Simulation summary

Hf2Nb (P-3m1), P = 1 GPa | PBEsol | density of states within about 0.2 eV of the Fermi level 0.972 states/eV per atom
nickel monosilicide (Pmmn), -0.75% uniaxial strain parallel to [100] | r2SCAN | density of states within about 0.2 eV of the Fermi level 0.253 states/eV per atom | mean Fermi velocity 6.144 10⁵ m/s | energy relative to the unstrained cell 0.201 meV/atom | uniaxial stress, positive in tension -0.677 GPa
As3F3Ga2In2 (R3) | LDA | density of states within about 0.2 eV of the Fermi level 0.208 states/eV per atom
Cu4In3Sn (Pmm2) | r2SCAN | density of states within about 0.2 eV of the Fermi level 0.318 states/eV per atom
NiCu (Pm-3m) | LDA (remark: doubtful) | density of states within about 0.2 eV of the Fermi level 1.181 states/eV per atom | spin polarisation near the Fermi level -29.37 %
F2NNa4P (P3m1), P = 6 GPa | LAK | density of states within about 0.2 eV of the Fermi level 0.154 states/eV per atom
HfPtSe2Te2 (Pm) | optB88-vdW | density of states within about 0.2 eV of the Fermi level 0.190 states/eV per atom
Fe2GaN3 (Imm2), -1.2% biaxial strain in the (100) plane | r2SCAN | density of states within about 0.2 eV of the Fermi level 0.429 states/eV per atom
ditantalum silicide (I4/mcm), +3% (100) biaxial strain, out-of-plane dimension fixed | PBEsol | density of states within about 0.2 eV of the Fermi level 0.569 states/eV per atom | energy relative to the unstrained cell 41.70 meV/atom | mean in-plane stress, positive in tension 13.23 GPa
gold | SCAN | density of states within about 0.2 eV of the Fermi level 0.274 states/eV per atom | mean Fermi velocity 13.91 10⁵ m/s
HfTaB2 (P4/mmm) | PBEsol | density of states within about 0.2 eV of the Fermi level 0.312 states/eV per atom | mean Fermi velocity 7.767 10⁵ m/s | shear modulus (Hill average) 137.4 GPa | Young's modulus (Hill average) 342.1 GPa | elastic constant C11 391.7 GPa | elastic constant C12 199.1 GPa
Al3Ge (P63/mmc) | PBE | density of states within about 0.2 eV of the Fermi level 0.464 states/eV per atom
NbSSe3W (P3m1) | r2SCAN | density of states within about 0.2 eV of the Fermi level 0.470 states/eV per atom
CoPt2NiAl4 (Amm2), +4.5% biaxial strain in the (001) plane | r2SCAN | density of states within about 0.2 eV of the Fermi level 0.550 states/eV per atom | energy relative to the unstrained cell 45.59 meV/atom | mean in-plane stress, positive in tension 11.57 GPa
Ni3Fe (C2/m), +1% biaxial strain in the (001) plane | revPBE | density of states within about 0.2 eV of the Fermi level 1.275 states/eV per atom | mean Fermi velocity 2.470 10⁵ m/s | spin polarisation near the Fermi level -74.30 % | largest spin moment on one atom 2.873 μB | energy relative to the unstrained cell 1.439 meV/atom | mean in-plane stress, positive in tension 2.322 GPa [experiment: unstrained Ni3Fe (Pm-3m): ordered moment 2.97 μB (for Fe, neutron diffraction)]
Al2Ni3Pt3 (Pmmm), biaxially strained by +2.4% in the (001) plane | PBE | density of states within about 0.2 eV of the Fermi level 0.756 states/eV per atom | spin polarisation near the Fermi level -38.79 % | largest spin moment on one atom 0.409 μB | energy relative to the unstrained cell 10.17 meV/atom | mean in-plane stress, positive in tension 4.972 GPa
AgCu5Sn2 (Pm) | PBE | density of states within about 0.2 eV of the Fermi level 0.264 states/eV per atom
gamma′-tetracobalt nitride, +0.8% uniaxial strain parallel to [111] | PBEsol | density of states within about 0.2 eV of the Fermi level 1.349 states/eV per atom | spin polarisation near the Fermi level -78.86 % | largest spin moment on one atom 1.900 μB | energy relative to the unstrained cell 0.464 meV/atom | uniaxial stress, positive in tension 1.861 GPa [experiment: Co4N (Pm-3m): ordered moment 1.43 μB (film, for Co, 300 K, XMCD)]
GeTa (F-43m) | WC | density of states within about 0.2 eV of the Fermi level 0.812 states/eV per atom | mean Fermi velocity 3.887 10⁵ m/s
CoRhRuTa (Pmmm), P = 7.5 GPa | PBE | density of states within about 0.2 eV of the Fermi level 0.911 states/eV per atom | mean Fermi velocity 3.833 10⁵ m/s
Ag5CuIn2 (Pmm2) | LDA | density of states within about 0.2 eV of the Fermi level 0.330 states/eV per atom
boron nitride (P-6m2) | rVV10 | density of states within about 0.2 eV of the Fermi level 0.228 states/eV per atom | mean Fermi velocity 8.372 10⁵ m/s | energy relative to the P63/mmc structure 2677 meV/atom
B8MnMo (P2/m) | LDA | density of states within about 0.2 eV of the Fermi level 0.210 states/eV per atom | spin polarisation near the Fermi level 23.12 % | largest spin moment on one atom 0.520 μB
rock-salt indium antimonide (Fm-3m), -1% uniaxial strain parallel to [111] | r2SCAN (remark: doubtful: the k-mesh, or the interpolation on it, may be too coarse) | density of states within about 0.2 eV of the Fermi level 0.599 states/eV per atom | mean Fermi velocity 9.839 10⁵ m/s
bismuth vanadate (Cmmm) | LDA (remark: doubtful) | density of states within about 0.2 eV of the Fermi level 0.087 states/eV per atom
Pd5ZnSe (P4/mmm), on the lattice of Pd5CdSe | PBE | density of states within about 0.2 eV of the Fermi level 0.282 states/eV per atom
Ge2NiPt3Si2 (Pm) | revTPSS | density of states within about 0.2 eV of the Fermi level 0.269 states/eV per atom
CoNiSi2 (P4mm) | LDA | density of states within about 0.2 eV of the Fermi level 0.456 states/eV per atom | mean Fermi velocity 3.443 10⁵ m/s
CrNiO4Pd2 (P2/m) | optB88-vdW | density of states within about 0.2 eV of the Fermi level 0.561 states/eV per atom | spin polarisation near the Fermi level 59.28 % | largest spin moment on one atom 2.425 μB
AsCs2I6Li (P4/mmm), biaxially strained by +3% in the (001) plane | PBEsol | density of states within about 0.2 eV of the Fermi level 0.406 states/eV per atom | energy relative to the unstrained cell 8.041 meV/atom | mean in-plane stress, positive in tension 1.058 GPa
ThCr2Si2-type As2BaPd2 (I4/mmm) | PBE | density of states within about 0.2 eV of the Fermi level 0.431 states/eV per atom
BaSe3V (P63/mmc), moments aligned ferromagnetically | LDA | density of states within about 0.2 eV of the Fermi level 0.863 states/eV per atom | spin polarisation near the Fermi level 70.02 % | largest spin moment on one atom 0.759 μB